DFT results

## AlN in F-43m, (110) surface, 6.2 Å film
DFT (r2SCAN) results
ionization potential: 5.89 eV
experiment: AlN (P63mc): ionisation energy 9.5 eV (air-exposed epitaxial film, unchanged after sputter and anneal, synchrotron ARUPS)

## In2AlP3 (indium aluminum phosphide) in P-3m1, (10-10)-oriented surface, 13.2 Å film
DFT (r2SCAN) results
remark: doubtful: it includes the strain energy of another functional's geometry
surface energy: 0.58 J/m²

## Zn3S2Te in R3
Stillinger-Weber (force field) results
bulk modulus: 92 GPa

## intermetallic RbAu4In2 in I4/mcm
DFT (r2SCAN) results
remark: doubtful
density of states within about 0.4 eV of the Fermi level: 0.313 states/eV per atom

## H4MnO2Cl2 in C2/m
DFT-PBEsol results
remark: not the ground state
formation energy: -1.08 eV per atom
experiment: formation enthalpy -261 kcal/mol, or -1.258 eV/atom (298 K)

## VS2 (vanadium sulfide) in P-3m1, 2D sheet, 1 layer
DFT-PBE results
density of states within about 0.2 eV of the Fermi level: 0.783 states/eV per atom

## In2AlGaS6 (indium aluminum gallium sulfide) in R3
PBE+D3 results
volume: 20.0 Å³ per atom

## Ga5AlSb6 (gallium aluminum antimonide) in P2, neutral vacancy on the Ga sublattice (site 2 of 3), 24-atom cell, from the pure elements
DFT-PBE results
remark: doubtful: it includes the strain energy of another functional's geometry
formation energy: 1.72 eV

## monoclinic AlNbO4 in C2/m
SevenNet-0 (machine-learned potential) results
volume: 12.2 Å³ per atom

## antifluorite K2OsBr6, substitutional Cl impurity at the Br site, 1 in 24
DFT-PBEsol results
remark: doubtful: the result may have an error that comes from the set-up or the analysis
density of states within about 0.4 eV of the Fermi level: 0.453 states/eV per atom

## intermetallic CoCuAl4 in P4/mmm, neutral Al-on-Cu antisite defect, 24-atom cell
SCAN results
density of states within about 0.4 eV of the Fermi level: 0.429 states/eV per atom

## zinc-blende GaP in F-43m, (110) surface, 9.6 Å film
PBE+SOC results
ionization potential: 5.34 eV
experiment: ionisation energy 6.01 eV ((110) face)

## InGaAlP3 in Cm, (010) surface, 4.0 Å film
MS2 results
remark: doubtful: it includes the strain energy of another functional's geometry
surface energy: 0.69 J/m²

## NbTi3C4 (niobium titanium carbide) in Pmmm
DFT-PBE results
density of states within about 0.4 eV of the Fermi level: 0.259 states/eV per atom

## intermetallic BaHfZn2(110) slab in P4/mmm, 9.9 Å film
DFT-PBE results
surface energy: 0.63 J/m²

## rock-salt PbTe(001) slab in Fm-3m, 9.8 Å film
DFT (LDA) results
remark: doubtful: it includes the strain energy of another functional's geometry
surface energy: 0.32 J/m²

## Hf4ZrC2N3 in Imm2
PET-OMat-S (machine-learned potential) results
lowest optical phonon at the zone centre (negative if imaginary): 94.35 cm⁻¹

## W2MoReSe8 (tungsten molybdenum rhenium selenide), 2D sheet
DFT-PBEsol results
net magnetic moment: 0.07 μB per atom

## ThCr2Si2-type YIr2Si2, substitutional Ge impurity at the Si site, 1 in 10
DFT-PBEsol results
density of states within about 0.4 eV of the Fermi level: 0.327 states/eV per atom

## VO2(R), (100)-oriented surface, 11.3 Å film
RPBE results
net magnetic moment: 0.33 μB per atom

## Ge3Si(10-10) slab in P6_3mc, 13.9 Å film, hydrogen-capped
HSE06@PBE results
calculated smallest direct gap: 1.224 eV

## half-Heusler ScAuSn in F-43m
DFT (r2SCAN) results
formation energy: -0.87 eV per atom

## Al3In5Ga2As10 (aluminum indium gallium arsenide) in Pm
DFT-PBE results
remark: doubtful: it includes the strain energy of another functional's geometry
energy of mixing from In4GaAs5 and Al4GaAs5 in the R3m structure: 9.400 meV/atom

## GaAlN2 (gallium aluminum nitride) in Pmc2_1, (010)-oriented surface, 5.4 Å film
PBE0@PBE results
calculated smallest direct gap: 4.477 eV